Calculations on BaGa<sub>3</sub>Cd (space group I4mm, #107) with DFT-HSE06 yield a V/N of 24.3 Å^3/atom.
With DFT-HSE06, we obtain for rutile (TiO<sub>2</sub>) a V/N of 10.3 Å^3/atom. When TiO2 (P42/mnm) is measured, the volume is 10.39 Å³/atom (300 K, diffraction).